DFT results

Cr2LaSi2C (No. 123), neutral Si_{Cr}, 24-atom simulation cell / PBEsol+DMFT / maximum long-time d-shell magnetic moment in the paramagnetic phase: 0.946 μB / largest instantaneous d-shell magnetic moment: 2.088 μB
wurtzite-stannite Cu2MgSiS4, As_{Si}, 1 in every 4 substituted / DFT-r2SCAN / substitutional energy: 2.8 eV
LiBaP (P-6m2), (11-20) surface, 8.7 Å film / MACE-MPA-0 (machine-learned potential) / specific surface energy: 0.6 J/m^2
RhMnSrGe2 (100) surface (No. 119), film 8.2 angstroms in thickness / DFT-PBEsol / average DOS within approximately ±0.2 eV of the Fermi level: 0.559 states/eV per atom / DOS spin polarization near EF: -0.91 % / maximum atom-resolved spin moment: 3.239 μB
Y2CuTe (Cmcm) / WC (remark: doubtful: it includes the strain energy of another functional's geometry) / heat of formation: -0.8 eV per atom
La2W3O12 (C2/c) / DFT-HSE06 / theoretical max. energy gap near EF: 5.374 eV / theoretical HOMO-LUMO gap: 5.374 eV
In3RhIrTi3 (No. 143), Ru_{Rh}, 1 in every 6 substituted / DFT-r2SCAN / lattice parameter a: 7.311 Å / cell parameter along the c axis: 3.046 Å / ⟨dNN⟩ (dopant site, 11-fold coordination): 2.775 Å / volumetric strain based on volume per atom: 0.009 %
CoIr (10-10) surface (No. 164), film 9.2 angstroms in thickness / HISS / theoretical VBM–CBM gap: 0.0 eV
aluminum antimonide (No. 216) / SOGGA11 / cell volume per atom: 29 Å3/atom; vs observed: volume 28.86 Å³/atom (diffraction)
ordered Mg0.4Hg0.2Zn0.4Te (No. 44) / DFT-PBEsol / lowest zone-center optical phonon frequency (negative if imaginary): 27.17 1/cm
Co2RuZrB (No. 123), neutral Ru_{Co}, 30-atom simulation cell / BEEF-vdW / average DOS within approximately ±0.4 eV of the Fermi level: 0.490 states/eV per atom / DOS spin polarization near EF: -26.28 % / total spin moment per cell: 6.097 μB / maximum atom-resolved spin moment: 0.642 μB
SnZrHfSe6 (No. 146), sheet, layer count 1 / DFT-PBEsol / valence band maximum below the vacuum level: 5.8 eV
Zn2MgSSe2 (11-20) surface (No. 156), film 8.0 angstroms in thickness / DFT-HSE06 / mean nearest-neighbour distance: 2.380 Å / film thickness t from the outermost nuclear positions: 6.692 Å / shortest nearest-neighbor distance: 2.285 Å
Al8W3 (100) surface (No. 12), film 8.9 angstroms in thickness / DFT-r2SCAN / mean nearest-neighbour distance: 2.637 Å / film thickness t from the outermost nuclear positions: 8.464 Å / shortest nearest-neighbor distance: 2.600 Å
Ba2MgCu3As4 (P-4m2) / DFT-r2SCAN / lattice parameter a: 4.474 Å / cell parameter along the c axis: 10.47 Å
Rh2Ta, (001) film, approximately 12 Å thick, with Co on the outermost Rh sites / DFT-PBEsol / average DOS within approximately ±0.2 eV of the Fermi level: 0.638 states/eV per atom
chalcopyrite CuGaTe2 (I-42d), Cd substituting for Ga, 1 in 10 / DFT-r2SCAN / lattice parameter a: 6.044 Å / cell parameter along the c axis: 12.06 Å / ⟨dNN⟩ (dopant site, 4-fold coordination): 2.790 Å / volumetric strain based on volume per atom: 0.780 %
SrMgSi (Pnma) / DFT-r2SCAN / lattice parameter a: 7.817 Å / unit-cell parameter b: 4.606 Å / cell parameter along the c axis: 8.454 Å / density: 3.055 g/cm3 / mean nearest-neighbour distance: 2.940 Å / shortest nearest-neighbor distance: 2.788 Å
Ca3ZrPd4 (P4/mmm), (110) surface, 12.0 Å film / DFT-HSE06 / theoretical VBM–CBM gap: 0.0 eV
HgTm (110) surface (No. 221), film 5.2 angstroms in thickness / DFT-r2SCAN / work function φ: 3.4 eV
AuCu2Ba4 (No. 12) / DFT-r2SCAN / cell volume per atom: 39 Å3/atom
AlTa2Ti2C3 (No. 156) / WC+SOC / average DOS within approximately ±0.4 eV of the Fermi level: 0.290 states/eV per atom
PdZrHfMg (No. 99) / HISS / theoretical VBM–CBM gap: 0.0 eV
hexagonal tungsten disilicide (No. 180), Br_{Si}, 1 in every 18 substituted / DFT-r2SCAN / lattice parameter a: 4.603 Å / cell parameter along the c axis: 6.724 Å / ⟨dNN⟩ (dopant site, 10-fold coordination): 2.729 Å / volumetric strain based on volume per atom: 2.904 %